InCoLi2O4 [C2/m, no. 12], pair: In Li by a learned potential, in random cells that it relaxed and DFT didn't → ordering energy from a machine-learning potential, with cells relaxed by the potential rather than by DFT 78 meV atom⁻¹
CaLiF3 [Pnma, no. 62] by r²SCAN+rVV10 → mean atomic volume 10.7 Å^3/atom
Tl2Ba [P6_3/mmc, no. 194] by DFT (r2SCAN) → mean atomic volume 34.6 Å^3/atom
FeNbMo2Se8 [Pmm2] by r²SCAN+rVV10 → mean atomic volume 20.7 Å^3/atom
CrNa2Cl4 [Ibam, no. 72] by r²SCAN+U → D_calc 2.39 g cm⁻³, energy above the convex hull of competing phases 86 meV atom⁻¹
Rh2SrGe2 [I4/mmm, no. 139] by DFT (r2SCAN) → shear modulus 60 GPa, tensile modulus 147 GPa
LuTlRb2F6 [P-1, no. 2] by hybrid DFT (HSE06) → heat of formation -3.17 eV atom⁻¹
Na3KTeO5 [C2/m, no. 12] by r²SCAN+rVV10 → bulk modulus K 54 GPa
AgCuO2 [C2/m] by DFT-PBE → mean atomic volume 13.5 Å^3/atom; vs expt.: AgCuO2 (R-3m): volume = 12.39 Å³/atom (diffraction)
BiFeO3 [C2/c] by DFT (r2SCAN) → magnetization M 0.00 μB per atom; vs expt.: BiFeO3 (perovskite): saturation moment per atom = 0.01 μB (in a saturating field, 5 K, weak ferromagnetism of canted antiferromagnet, epitaxial film, SQUID magnetometry)
Cr2Si2O7 [C2/m, no. 12], double counting: following, kelvin: 600 by PBEsol+DMFT at 600 K, paramagnetic → Eg (DMFT, paramagnetic) 2.8 eV, largest persistent on-site moment along one axis in the paramagnetic DMFT solution 3.0 μB, largest DMFT instantaneous local moment m_inst along the spin quantisation axis 3.08 μB
CuOHCl [P2_1/c, no. 14] by r²SCAN+rVV10 → bulk modulus K 52 GPa; vs expt.: bulk modulus = 49.2 GPa (monoclinic Phase-I, powder, 300 K, high-pressure synchrotron XRD)
Mn3S3·2H2O [C2] by r²SCAN+rVV10 → D_calc 3.23 g cm⁻³, energy above the convex hull of competing phases 68 meV atom⁻¹, E_coh per atom 3.90 eV atom⁻¹
Mn5CoGa2 [P-4m2] by DFT (r2SCAN) → largest local moment 3.67 μB, magnetisation μ0M 0.17 T, absolute DOS spin polarization at EF 3 %
Mo3TiN3 [Pm-3m, no. 221] by DFT (r2SCAN) → shear modulus 166.6 GPa, tensile modulus 428 GPa
CoTiHfH4 [R3m, no. 160] by r²SCANh → calculated smallest valence-to-conduction band separation at the same k-point 1.01 eV, D_calc 7.47 g cm⁻³